Computed values

With DFT-r2SCAN, we obtain for orthorhombic Ca₄Pd₃Zn (space group Pmm2) (constrained to the Ca₄Cu₃Zn lattice) a N(E) within ~0.2 eV of EF of 0.441 states/eV per atom.

Calculations on Fe4Co2PdNi (space group P4mm) (+2% uniaxial strain along [110]) with vdW-DF yield a N(E) within ~0.2 eV of EF of 0.956 states/eV per atom, a spin polarisation of the electronic states near the Fermi level of -70.05 % and a largest local spin magnetic moment μ_spin of 2.887 Bohr magnetons.

Calculations on cubic MnPd₂Ga (space group Fm3̄m) with PBEsol+SOC yield a N(E) within ~0.2 eV of EF of 0.487 states/eV per atom, a largest local spin magnetic moment μ_spin of 3.733 Bohr magnetons and a largest orbital moment magnitude on any atom of 0.013 Bohr magnetons.

Calculations on hexagonal ZrN (space group P6̄2m) with HSE12s yield a N(E) within ~0.2 eV of EF of 0.485 states/eV per atom.

With DFT-PBEsol, we obtain for trigonal VPt₂Se₅Te (space group P3m1) a N(E) within ~0.2 eV of EF of 0.400 states/eV per atom, a spin polarisation of the electronic states near the Fermi level of 64.46 % and a largest local spin magnetic moment μ_spin of 1.976 Bohr magnetons.

With DFT-r2SCAN, we obtain for Ba4Pt (space group Pm-3m) a N(E) within ~0.2 eV of EF of 0.749 states/eV per atom.

Calculations on B2 FeAl (ε_biax = -0.8% in the (111) plane) with DFT-r2SCAN (remark: doubtful: the cell's symmetry or starting geometry may have kept it from a lower structure) yield a N(E) within ~0.2 eV of EF of 1.121 states/eV per atom, a mean Fermi speed of 3.075 10⁵ m/s, a spin polarisation of the electronic states near the Fermi level of -67.48 %, a largest local spin magnetic moment μ_spin of 2.082 Bohr magnetons, an E(ε) − E(0) of -10.41 meV per atom and an average in-plane normal stress (+ tensile, − compressive) of 0.654 GPa. Experimentally, unstrained FeAl (Pm-3m) has an ordered moment of 0 μB (for Fe).

Calculations on CuInSn2O6 (space group R3) with DFT (LDA) yield a N(E) within ~0.2 eV of EF of 0.726 states/eV per atom.